First-principles data

compound & symmetry & system & functional & remark & result & experiment \\
\hline
H4MnO2Br2 & C2/m & +3% uniaxial strain along [010], other dimensions held & DFT (PBEsol) & not the ground state & maximum local spin moment 4.442 μB; E_strained − E_unstrained 1.287 meV per atom; uniaxial tensile stress (negative in compression) 1.206 GPa & - \\
TaCoSi & Pnma & - & DFT (PBE) & - & maximum local spin moment 0.000 μB & - \\
CuF12K2Mn3 & R-3m & - & PBE+U & - & maximum local spin moment 4.150 μB & - \\
S4TiV & P-3m1 & constrained to the TiSnS4 lattice & DFT (PBE) & - & maximum local spin moment 1.148 μB & - \\
SSeV & - & sheet, constrained to the TiSSe lattice & DFT (PBEsol) & - & maximum local spin moment 1.036 μB & - \\
Cd2MnS3 & I-4m2 & - & DFT (PBE) & - & maximum local spin moment 4.464 μB & - \\
Rb2ZnCoCl6 & P-3m1 & - & hybrid DFT (HSE06) & - & maximum local spin moment 2.658 μB & - \\
cubic perovskite FeLaO3 & - & external pressure of 4 GPa & WC & doubtful & maximum local spin moment 2.380 μB & FeLaO3 (orthorhombic perovskite, Pnma) at ambient pressure: ordered moment 4.6 μB (for Fe) \\
MnPS3 & C2/m & (001)-plane biaxial strain: +2.4%, cell clamped out of plane & TASK & - & maximum local spin moment 4.450 μB & unstrained MnPS3 (monoclinic layered, antiferromagnetic, C2/m): ordered moment 4.43 μB (for Mn, neutron powder diffraction) \\
FeGe4O16Zn7 & P-1 & - & PBE+U & - & maximum local spin moment 3.750 μB & - \\
YBiCr2O6 & R3 & +1.2% biaxial strain in the (0001) plane & DFT (PBE) & - & maximum local spin moment 2.713 μB; E_strained − E_unstrained 2.367 meV per atom; mean biaxial stress (tension positive) 2.592 GPa & - \\
EuHfKMoO6 & F-43m & - & PBE+U & - & maximum local spin moment 6.717 μB & - \\
MnO6Ti2Zn & R3 & - & DFT (PBEsol) & - & maximum local spin moment 4.210 μB & - \\
Cl6GaLiNi & P-31c & constrained to the LiPdGaCl6 lattice & DFT (PBEsol) & - & maximum local spin moment 1.443 μB & - \\
F6FeNiRb & C2/c & - & DFT (r2SCAN) & - & maximum local spin moment 4.260 μB & - \\
CoO4SiZn & Imma & (100) biaxial strain, ε = -2% & DFT-LDA & - & maximum local spin moment 2.553 μB & - \\